Computed values

[r2SCAN+rVV10] Rb2AgInI6 (P21/c): E_f = -0.99 eV per atom
[r2SCAN] ScVAl4 (F-43m): density = 3.42 g/cm³, energy above the convex hull of competing phases = 136 meV per atom, atomization energy per atom = 4.14 eV per atom, N(EF) = 0.37 per eV per atom
[r2SCAN+U+rVV10] Fe2OCl4 (C2/m): density = 3.13 g/cm³
[r2SCAN] Li2B4O7 (Pmn21): average volume per atom = 8.0 Å3/atom; vs experiment: Li2B4O7 (I41cd): volume = 8.85 Å³/atom (diffraction)
[r2SCAN] double perovskite NaBa2IO6: net magnetization = 0.00 μB per atom
[r2SCAN] Co2Ni3Ga6 (P4/mmm): net magnetization = 0.00 μB per atom
[DD-r2SCANH with spin-orbit coupling] Na2HfO3 (C2/m): offset of the lowest direct gap above the band gap computed with DD-r²SCANH = 0.00 eV
[r2SCAN] L12 TiPt3 (Pm-3m): density = 17.44 g/cm³, energy above the convex hull of competing phases = -80 meV per atom, atomization energy per atom = 6.35 eV per atom, N(EF) = 0.25 per eV per atom
[r2SCAN] KIrTe2S6 (P-3): density = 3.72 g/cm³, atomization energy per atom = 3.42 eV per atom
[r2SCAN] FeGe (I-4m2): calculated Eg = 0.00 eV; vs experiment: FeGe (hexagonal kagome (CoSn type), P6/mmm): band gap = 0 eV (metallic, no gap)
[LDA] WFe4Al3 (Im-3m), compare: mixture: volume V calculated within the local density approximation (LDA) = 11.42 Å3/atom, LDA formation energy = -0.343 eV per atom, LDA max. site moment = 0.00 μB
[r2SCAN] Th2Rh3Ge5 (Ibam): density = 10.21 g/cm³, energy above the convex hull of competing phases = -41 meV per atom, atomization energy per atom = 5.63 eV per atom, N(EF) = 0.25 per eV per atom
[PBE] AgSeS2 (C2): density = 4.26 g/cm³, energy above the convex hull of competing phases = 125 meV per atom, atomization energy per atom = 2.73 eV per atom
[r2SCAN] Eu3HF5 (Imm2): site magnetic moment (max.) = 6.75 μB, magnetization = 1.69 T, energy by which FM order is favored over the best competing order = 1 meV per magnetic atom
[rev-vdW-DF2] ScIBr2 (C2/m): average volume per atom = 33.0 Å3/atom
[r2SCAN+rVV10] Ta3Ni2Te4 (P2/m): net magnetization = 0.00 μB per atom
[r2SCAN] YNi3Sn2 (P-62m): net magnetization = 0.00 μB per atom
[HSE06] U3N4S (R-3m): net magnetization = 0.50 μB per atom
[r2SCAN] KAlO2 (Fd-3m): density = 2.56 g/cm³, energy above the convex hull of competing phases = 80 meV per atom
[r2SCAN] LiRuF4 (P21/c): calculated Eg = 0.99 eV
[r2SCAN linear response, Monte Carlo] Bi2FeCrO6 (Pc): linear-response Néel temperature TN = 342 K
[HSE06] InI3 (R-3): calculated smallest direct gap = 2.62 eV
[r2SCAN+U] LiV4O5 (I4/m): calculated Eg = 0.00 eV
[PBE] RbCuS (Pnma): density = 2.93 g/cm³, energy above the convex hull of competing phases = 8 meV per atom, atomization energy per atom = 3.21 eV per atom